Calculated properties

| Compound | Space group | Case | experimental value | Functional | Result |
|---|---|---|---|---|---|
| tetragonal Al2SiS | No. 122 | - | - | r2SCAN | heat of formation -0.44 eV/atom |
| tetragonal LiTlO2 | No. 141 | - | - | AFQMC on cohesion (against r2SCAN) | AFQMC correction to the cohesive energy 0.05 eV/atom |
| Na3Ca3AlAs4 | P63mc | - | - | diffusion Monte Carlo on cohesion (with LDA's fixed nodes, against r2SCAN) | DMC correction to E_coh -0.07 eV/atom |
| IrSn2 | Fm-3m | - | - | r2SCAN | shear modulus G 36 GPa; modulus of elasticity 99 GPa |
| orthorhombic LaCu | No. 62 | (210) surface | - | r2SCAN | surface formation energy 0.93 J/m2 |
| triclinic LiBaP3O9·3H2O | No. 2 | - | - | r2SCAN0 | calculated lowest direct bandgap 8.48 eV; calculated density 2.73 g/cm3; energy relative to competing phases 45 meV atom⁻¹ |
| cubic HgSO4 (mercuric sulfate) | No. 216 | - | - | r2SCAN | magnetic moment 0.00 μB/atom |
| triclinic CaRuO4 | No. 2 | - | - | HSE06 | calculated lowest direct bandgap 2.34 eV; calculated density 4.37 g/cm3; energy relative to competing phases 50 meV atom⁻¹ |
| δ-YH2 | Fm-3m | - | volume = 12.02 Å³/atom (diffraction) | r2SCAN | atomic volume 11.7 Å^3/atom |
| orthorhombic V2IrB2 | No. 58 | - | - | PBEsol+DMFT at 600 K with a fixed double counting | minimum of the magnetic-ion character at the VBM and at the CBM (DMFT, 0 if gapless or if the gap is set by a wide band) 0.00 % |
| orthorhombic CrNiP | No. 62 | - | - | r2SCAN | heat of formation -0.61 eV/atom |
| orthorhombic LiCN (lithium cyanide) | No. 62 | (011) surface | - | r2SCAN | ionisation energy 7.55 eV |
| triclinic C20H4B2F10 | No. 2 | (011) surface | - | r2SCAN+rVV10 | surface formation energy 0.14 J/m2 |
| tetragonal Tm2In3 | No. 83 | compare: mixture | - | BEEF-vdW against the same mixture relaxed again | BEEF-vdW decomposition energy ΔEd (compound minus competing-phase mixture) 8 meV atom⁻¹ |
| trigonal Rb2LiMnH6 | No. 164 | (10-10) surface | - | r2SCAN | ionisation energy 1.68 eV |
| CaGeTe2 | R-3m | - | - | HSE06 | calculated band-gap energy 2.08 eV |